Calculated properties

PBEsol+DMFT gives triclinic copper(II) metavanadate (CuV₂O₆) [P1̄] a largest lasting moment of a d shell in the paramagnet of 0.773 μB and a largest instantaneous moment of a d shell of 1.452 μB. r2SCAN predicts that monoclinic La₂PdSn₃ [Cm] has a density of 7.660 g/cm³, a mean distance to the nearest neighbour of 2.908 Å, a lattice constant a of 11.64 Å, a lattice constant b of 4.745 Å, a lattice constant c of 7.662 Å and a β of the conventional cell of 130.7 °. r2SCAN+rVV10 predicts that pyrite-type ruthenia has a volume of 9.4 Å³ per atom. In the lab, RuO2 (P42/mnm) shows a volume of 10.46 Å³/atom (diffraction). r2SCAN predicts that L12 TiPd₃ [Pm3̄m] has a lowest optical phonon at the zone centre (negative if imaginary) of 138.1 cm⁻¹, an electron-phonon coupling constant λ of 0.081 and an electrons' mean free path at 300 K of 39.00 nm. r2SCAN gives monoclinic ordered Sn₀.₅Ge₁.₅C [Cm] (at 8 GPa) a volume of 15.4 Å³ per atom. PBEsol gives rhombohedral BaLuTe₂ [R3̄m] (on the lattice of BaLaTe2) a density of states within about 0.2 eV of the Fermi level of 0.500 states/eV per atom, a mean Fermi velocity of 5.250 10⁵ m/s, a Drude plasma energy (mean over directions) of 3.582 eV, a Drude plasma energy (in the basal plane) of 3.719 eV, a Drude plasma energy (along c) of 3.289 eV and a resistivity times mean free path, ρλ (mean over directions) of 23.53 10⁻¹⁶ Ω m². r2SCAN predicts that In2Ga4AlP7 [Imm2] (+1% uniaxial strain along [100]) has a lattice constant a of 3.979 Å, a lattice constant b of 3.942 Å, a lattice constant c of 39.08 Å, a density of 4.076 g/cm³, a mean distance to the nearest neighbour of 2.410 Å and a shortest distance from Ga to its first shell of neighbours of 2.381 Å. r2SCAN predicts that tetragonal Ba₃AlO₄F [I4/mcm] has a formation energy of -3.27 eV per atom.